Computed values

We ran r2SCAN on RbBa2TaO5 (Immm) ((010) biaxial strain, ε = -1.6%) (remark: doubtful: two programs disagree under PBEsol) and found that its εs is 23.
When FrAuS (Cmcm) is calculated with PBEsol, the εs is 9.
When SiGe (P21) ([100] axis strained by -3%, remaining dimensions unchanged) is calculated with r2SCAN, the εs is 22.
When Be3CdS3Se (R3m) is calculated with PBEsol (remark: doubtful), the εs is 9.
We ran r2SCAN on Rb2CaThO4 (P2/m) ((010) biaxial strain, ε = +2.4%) and found that its εs is 15.
When bismuth oxysulfide (Pnnm) (P = 8 GPa) is calculated with r2SCAN, the εs is 96.
When SrCoO6Cl (P312) is calculated with LDA+U, the εs is 10.
We ran PBEsol on LuSF (Cmcm) and found that its εs is 24.
When HP-bismuth oxide (P31c) (+1.6% biaxial strain in (0001), no Poisson relaxation) is calculated with r2SCAN, the εs is 37. When unstrained Bi2O3 (P21/c) is measured, the static permittivity is 18.2 (298 K, at 2 MHz).
We ran r2SCAN on CdN6 (C2) and found that its εs is 8.
We ran PBEsol on CsBeBrCl2 (Cc) and found that its εs is 5.
When BaMgAsCl (P4/nmm) is calculated with r2SCAN, the εs is 15.
We ran PBEsol on BaRa3F8 (Pm-3m) and found that its εs is 9.
When Sr2Ca4TeSe4S (C2) is calculated with PBEsol, the εs is 13.
We ran r2SCAN on CsMgSbBr6 (P312) and found that its εs is 9.
We ran PBEsol on Be2Zn3S4Se (I-4m2) and found that its εs is 9.
We ran r2SCAN+D3(BJ)-ATM on gallium vanadate (Cmcm) and found that its εs is 10.
We ran PBEsol on cesium lithium sulfate (F-43m) and found that its εs is 6.
When Ba2CdF6 (P-3m1) (fixed Ba2MgF6 cell) is calculated with r2SCAN+D4, the εs is 11.
We ran r2SCAN on Rb4I3BrF4 (Amm2) and found that its εs is 8.
When KRb3Pt2H4 (P-4m2) (uniaxial strain ∥ [100]: -2.4%) is calculated with PBEsol, the εs is 7.
We ran r2SCAN on CaZnBiH (P3m1) (remark: doubtful) and found that its εs is 26.
When strontium hexafluorogermanate (Fm-3m) ((111) biaxial strain, ε = +2.4%) is calculated with PBEsol, the εs is 5.
When LiGaSTe (Cc) is calculated with PBEsol, the εs is 10.
When YInGaAlN4 (Pm) is calculated with PBEsol, the εs is 12.
When BaSrCaB2O6 (Cm) is calculated with r2SCAN, the εs is 12.
When Al6AsP3Sb2 (P1) is calculated with PBEsol (remark: doubtful), the εs is 12.
We ran r2SCAN+D3(BJ)-ATM on cubic aluminum phosphide (uniaxial strain ∥ [111]: +2.4%) and found that its εs is 10. Experiment gives unstrained AlP (F-43m) a static permittivity of 9.8 (compilation).
When La2O2ClBr (P4mm) is calculated with PBEsol, the εs is 16.
We ran r2SCAN on CdZn4Se4Te (Cm) (fixed MgZn4Se4Te cell) and found that its εs is 10.
When RbLiF2 (Cmcm) is calculated with r2SCAN, the εs is 6.
When Ag4Cl3Br (Pm-3m) is calculated with r2SCAN, the εs is 12.